Simulation summary

crystal & symmetry & system & method & remark & result & experiment \\
\hline
ZrGe2 & I4/mmm & - & rSCAN & - & formation energy per atom -0.32 eV atom⁻¹ & - \\
MgHfCo2 & Fm-3m, No. 225 & - & r²SCAN & - & elastic tensor component C44 93.03 GPa; isotropic Poisson ratio (VRH) 0.249; longitudinal sound speed in the polycrystalline material 5.391 km s⁻¹; polycrystalline transverse sound velocity 3.118 km s⁻¹; θ_D from elastic constants 427.6 K & - \\
Ga6AlInAs7Sb & Cm, No. 8 & - & GGA-PBEsol & - & cell volume per atom 24.2 A^3/atom & - \\
β-brass (CuZn) & - & +1.5% equibiaxial strain in (111) & r²SCAN & - & mean density of states in a window of roughly ±0.2 eV centred on E_F 0.238 states/eV per atom; mean Fermi velocity ⟨v_F⟩ 13.43 10⁵ m/s; total energy per atom referenced to zero strain 4.126 meV atom⁻¹; ⟨σ_∥⟩ (tension positive) 3.871 GPa & - \\
Ta2W4Mo & R-3m & -1.2% uniaxial strain along [0001] & r²SCAN & - & mean density of states in a window of roughly ±0.2 eV centred on E_F 0.378 states/eV per atom; total energy per atom referenced to zero strain 1.881 meV atom⁻¹; uniaxial stress (tension positive) -3.135 GPa & - \\
InAl3As2P2 & P3m1, No. 156 & -1.5% [11-20] uniaxial strain & r²SCAN & - & calculated smallest valence-to-conduction band gap at the same k-point 2.107 eV & - \\
Zr3VO & Cmcm, No. 63 & FM state & GGA-PBEsol & - & cell volume per atom 16.6 A^3/atom & - \\
BaCoO2H & P4/mmm, No. 123 & - & WC & - & net spin moment 0.41 μB/atom & - \\
α-AgGaO2 & - & +2.25% equibiaxial strain in (0001) & HSE06 & - & calculated E_g 1.99 eV & unstrained AgGaO2 (3-layer polytype, R-3m): band gap 2.5 eV (powder, diffuse reflectance) \\
Sb2Te3 & P21/m, No. 11 & - & LDA & - & cell volume per atom 32.3 A^3/atom & Sb2Te3 (R-3m): volume 31.97 Å³/atom (302 K, diffraction) \\
Ni3Al5 & C2/m, No. 12 & -1.5% equibiaxial strain in (001) & r²SCAN & - & mean density of states in a window of roughly ±0.2 eV centred on E_F 0.303 states/eV per atom; total energy per atom referenced to zero strain 3.704 meV atom⁻¹; ⟨σ_∥⟩ (tension positive) -3.007 GPa & - \\
Au2C2N2SeS & Pm, No. 6 & - & GGA-PBEsol & - & calculated smallest valence-to-conduction band gap at the same k-point 2.243 eV & - \\
In2Sc3N5 & R3m, No. 160 & - & r²SCAN & - & cell volume per atom 15.0 A^3/atom & - \\
HfNbCoSi2 & C2/m, No. 12 & +3% biaxial (010) strain at constant perpendicular cell length & r²SCAN & - & mean density of states in a window of roughly ±0.2 eV centred on E_F 0.589 states/eV per atom; total energy per atom referenced to zero strain 35.00 meV atom⁻¹; ⟨σ_∥⟩ (tension positive) 11.66 GPa & - \\
ZrMoSn2S8 & C2/m, No. 12 & -1.2% [100] uniaxial strain & GAM & - & mean density of states in a window of roughly ±0.4 eV centred on E_F 0.462 states/eV per atom & - \\
Zr3Ti3CN2 & P31m, No. 157 & - & HSE06 & doubtful: it includes the strain energy of another functional's geometry & formation energy per atom -1.09 eV atom⁻¹ & - \\
Zr2V2PtSe10 & P3m1, No. 156 & - & rev-vdW-DF2 & - & formation energy per atom -0.86 eV atom⁻¹ & - \\
CoPd5 & R32 & - & PBEsol+SOC & - & net spin moment 0.63 μB/atom & - \\
TlCrIO6 & C2, No. 5 & magnetic moments in a 120° spiral & Hartree-Fock & - & largest local spin magnetic moment μ_spin 2.182 Bohr magnetons & - \\
MgCd2SSe2 & Cmc21, No. 36 & - & TM & - & calculated smallest valence-to-conduction band gap at the same k-point 1.688 eV & - \\
W6AgSe8 & R-3, No. 148 & - & r²SCAN & - & cell volume per atom 21.1 A^3/atom & - \\
RuVCoGa & F-43m, No. 216 & - & MACE-MPA-0 (machine-learned potential) & - & G_H 80.69 GPa; polycrystalline Young's modulus (Hill) 214.8 GPa; elastic tensor component C11 273.1 GPa; elastic tensor component C12 180.9 GPa; elastic tensor component C44 117.4 GPa; isotropic Poisson ratio (VRH) 0.331 & - \\
tetragonal Nb5Ge3 & - & - & HSE12s & - & mean density of states in a window of roughly ±0.4 eV centred on E_F 0.355 states/eV per atom & - \\
Sr2LiAgIn4Sn2 & Amm2, No. 38 & - & HSE06 & - & formation energy per atom -0.42 eV atom⁻¹ & - \\
Ag4SiGeS6 & P1, No. 1 & +2% [100] uniaxial strain, lateral dimensions fixed & GGA-PBEsol & - & hole effective mass m_h* harmonically averaged over directions 0.426 m₀; total energy per atom referenced to zero strain 2.173 meV atom⁻¹; uniaxial stress (tension positive) 1.754 GPa & - \\
KBaMo6Se6 & P-6, No. 174 & - & LDA & - & mean density of states in a window of roughly ±0.4 eV centred on E_F 0.356 states/eV per atom & - \\
KLaTi2O6 & Amm2, No. 38 & - & TPSS & doubtful & hole effective mass m_h* harmonically averaged over directions 1.395 m₀ & - \\
LaY2RhPd2Sn3 & Amm2, No. 38 & - & r²SCAN & - & length of lattice vector a 4.018 angstrom; lattice parameter b 13.14 angstrom; unit cell dimension c 7.593 angstrom; mass density 8.191 g/cm³; mean NN distance 2.870 angstrom & - \\
Mn4GaC2As & P-6m2, No. 187 & 1.5 GPa & LDA & - & calculated E_g 0.00 eV & - \\
V2MoSe6 & P-1, No. 2 & P-1 atomic arrangement & HSE06+D3(BJ) & doubtful: it includes the strain energy of another functional's geometry & formation energy per atom -0.65 eV atom⁻¹ & - \\
Hf2Ir3Ni3 & Pmmm, No. 47 & +0.75% equibiaxial strain in (010) & MACE-MPA-0 (machine-learned potential) & - & total energy per atom referenced to zero strain 1.685 meV atom⁻¹; ⟨σ_∥⟩ (tension positive) 2.445 GPa & - \\
CdZn7O8 & P3m1 & -1% biaxial strain in the (11-20) plane & r²SCAN & - & cell volume per atom 12.3 A^3/atom & - \\